First-principles data

BiSeBr (space group P21/m, monoclinic) / r2SCAN+D3(BJ) / volume 32 Å³ per atom
TaSb2PO10 (space group Fmmm), at 8 GPa / PET-OMat-S (machine-learned potential) / volume 11 Å³ per atom
Hf2Ir2Zn (space group P4/mbm, tetragonal) / PBEsol / volume 18 Å³ per atom
NaLi3Au4Br8 (space group R-3m, rhombohedral) / PET-MAD-S 1.6 (machine-learned potential) / volume 28 Å³ per atom
CO2 (space group P42/mnm, tetragonal) / TPSS / volume 10 Å³ per atom [experiment: CO2 (Pa-3): volume 14.82 Å³/atom (150 K, diffraction)]
Cd6S4SeTe (space group Cm, monoclinic) / PET-OMat-S (machine-learned potential) / volume 28 Å³ per atom
AgCu2SbSe4 (space group I-42m, tetragonal) / HSE06 / volume 24 Å³ per atom
RbFeO6I (space group P312, trigonal), at 5 GPa / SCAN / volume 15 Å³ per atom
Co2Ni2AgAl5 (space group P2/m, monoclinic), at 4 GPa / r2SCAN / volume 12 Å³ per atom
IrRuRh4Ni2Al8 (space group Imm2, orthorhombic) / PBEsol / volume 13 Å³ per atom
simple cubic As / vdW-DF3-opt2 / volume 20 Å³ per atom [experiment: As (R-3m): volume 21.33 Å³/atom (78 K, diffraction)]
K3LuMn2O7 (space group P63/mmc, hexagonal) / PBE+U / volume 18 Å³ per atom
Ba3Bi2N7 (space group I4/mmm, tetragonal) / r2SCAN / volume 18 Å³ per atom
HgTlN3O6 (space group R3) / HSE06 / volume 15 Å³ per atom
NaAg3HfTe4 (space group P-43m, cubic) / MACE-MPA-0 (machine-learned potential) / volume 34 Å³ per atom
Pt2AuCu2Pd3 (space group C2/m, monoclinic) / r2SCAN / volume 15 Å³ per atom
CdGa3 (space group Cmmm, orthorhombic), +2% uniaxial strain along [010] / SevenNet-0 (machine-learned potential) (remark: doubtful: it relaxed to a cell whose proportions differ from the given one's by over 8%) / volume 20 Å³ per atom
Ru5Cu2Ni (space group R-3m, rhombohedral) / PBEsol / volume 13 Å³ per atom
KNaPH (space group P3m1), +3% uniaxial strain along [11-20] / PBEsol / volume 23 Å³ per atom
Pt4Ni3PdAu4In4 (space group I4mm, tetragonal) / HSE06 / volume 16 Å³ per atom
TaHg5 (space group P4/mmm) / r2SCAN (remark: doubtful: it relaxed to a cell whose proportions differ from the given one's by over 8%) / volume 23 Å³ per atom
BaZrF6 (space group Fm-3m), -2.25% biaxial strain in the (110) plane / PET-OMAD-S (machine-learned potential) / volume 24 Å³ per atom [experiment: unstrained BaZrF6 (Cmme): volume 15.02 Å³/atom (293 K, diffraction)]
In3BN2P2 (space group P3m1, trigonal), -1.2% biaxial strain in the (0001) plane / PBEsol / volume 17 Å³ per atom
beta-Mn2V2O7 (space group C2/m), -0.8% biaxial strain in the (001) plane / r2SCAN+rVV10 / volume 12 Å³ per atom [experiment: unstrained Mn2V2O7 (C2/m): volume 12.85 Å³/atom (diffraction)]
Sn13C (space group I-4m2), at 2 GPa / r2SCAN / volume 31 Å³ per atom
GaAlNP (space group Pmn21, orthorhombic) / r2SCAN+D3(BJ) / volume 15 Å³ per atom
TiCoPtAl (space group F-43m) / r2SCAN / volume 14 Å³ per atom
SnGeSeTe (space group R3m, rhombohedral), +2% biaxial strain in the (10-10) plane / HSE06 / volume 28 Å³ per atom
Ir3PtCu2Al10 (space group Amm2, orthorhombic) / r2SCAN / volume 14 Å³ per atom
GePb8C3 (space group P3m1, trigonal), -1% biaxial strain in the (0001) plane / rev-vdW-DF2 / volume 26 Å³ per atom
NaIn4I5 (space group R-3m, rhombohedral), +2.4% biaxial strain in the (0001) plane / r2SCAN+rVV10 / volume 40 Å³ per atom
TiTa2Mo (space group P4/mmm, tetragonal) / rMS-RPBEl / volume 17 Å³ per atom